Simulation summary

GGA-PBE predicts that Co3Ag3Sn2 (P4mm, tetragonal) (under an applied pressure of 10 GPa) has a net magnetization of 0.21 μB per atom. GGA-PBEsol predicts that Re2O4Cl5 (P1) (+1.5% biaxial strain in the (001) plane, other dimensions held) (remark: doubtful) has a CBM effective mass of 4.00 m0. GGA-PBE gives ZnAl2 (P-3m1, trigonal) (under biaxial strain of -3% in the (0001) plane) a calculated bandgap energy of 0.00 eV. GGA-PBE predicts that ZrWN2 (P4/mmm, tetragonal) has a volume per atom of 11.1 Å^3/atom. GGA-PBEsol predicts that NiCoPt2 (Cmmm, orthorhombic) (under biaxial strain of +1% in the (010) plane) has a net magnetization of 0.84 μB per atom. GGA-PBEsol predicts that ordered SnS1.25Se0.75 (Cm, monoclinic) (under biaxial strain of -2.4% in the (001) plane) has a longest Sn–X distance (X = first-shell neighbor) of 2.691 angstrom and an out-of-plane strain ε_⊥ for the (001) orientation of 1.020 %. GGA-PBEsol gives a two-dimensional crystal of Bi4Sb2Te9 a ΔH_f of -0.15 eV per atom. HSE06 predicts that a two-dimensional crystal of gallium mononitride (GaN) has a VBM depth below vacuum of 6.09 eV. GGA-PBEsol predicts that a sheet of GeBiSbTe4 (remark: doubtful) has an EA of 4.78 eV. GGA-PBEsol gives YNbO4 (P2/c) (+1% biaxial strain in the (010) plane) a volume per atom of 12.1 Å^3/atom. Measurements on unstrained YNbO4 (C2/c) find a volume of 12.36 Å³/atom (diffraction). GGA-PBEsol predicts that wurtzite aluminium nitride (P63mc, hexagonal) has a lowest zone-centre optic mode frequency (negative when imaginary) of 235.5 cm⁻¹, an average electronic part of the relative permittivity of 4.563, an orientationally averaged refractive index in the long-wavelength limit of 2.136 and a birefringence (n_e − n_o) of 0.054. In experiments on it, the electronic permittivity is 4.6 and the refractive index is 2.2. GGA-PBE predicts that PdNi3Si2 (P-3m1, trigonal) has a calculated bandgap energy of 0.00 eV. GGA-PBE gives NaOH (P4/nmm) (remark: doubtful) a unit-cell edge length c of 4.667 angstrom. PBE+D3 gives rock-salt SrO (Fm-3m) a B_0 of 88 GPa. Experiment gives it a bulk modulus of 91.2 GPa. r²SCAN gives carborundum (SiC) (Cm, monoclinic) a volume per atom of 10.5 Å^3/atom. Measurements on SiC (51-layer polytype, R3m) find a volume of 10.34 Å³/atom (diffraction). SevenNet-0 (machine-learned potential) predicts that LuRu3C (Pm-3m, cubic) (under biaxial strain of +2.4% in the (110) plane) has a volume per atom of 14.4 Å^3/atom.